[DFT (PBEsol)] B2 ZrRu in Pm-3m, -1.2% biaxial strain in the (001) plane: volume = 16.6 Å³ per atom; vs experimental value: unstrained ZrRu (Pm-3m): volume 17.21 Å³/atom (diffraction)
[Stillinger-Weber (force field)] wurtzite ZnS in P63mc, -2.4% uniaxial strain along [11-20]: volume = 19.6 Å³ per atom; vs experimental value: unstrained ZnS (P63mc): volume 19.81 Å³/atom (diffraction)
[PET-OMat-S (machine-learned potential)] HfTi2NiSi4 in Pm, +1.5% biaxial strain in the (100) plane: volume = 15.6 Å³ per atom
[PET-OMAD-S (machine-learned potential)] Ga2In2P3Sb in Cmm2: volume = 24.7 Å³ per atom
[SevenNet-l3i5 (machine-learned potential)] CuAu-ordered AlGaN2, -1% biaxial strain in the (110) plane: volume = 11.1 Å³ per atom
[DFT-LDA] CuGaO2 (copper gallium oxide) in R3m, +2.4% biaxial strain in the (10-10) plane: volume = 11.7 Å³ per atom; vs experimental value: unstrained CuGaO2 (R-3m): volume 11.32 Å³/atom (diffraction)
[MS2] B1 indium nitride: volume = 12.5 Å³ per atom; vs experimental value: InN (P63mc): volume 15.39 Å³/atom (diffraction)
[DFT (PBE)] Ga3As2Sb in Imm2: volume = 25.7 Å³ per atom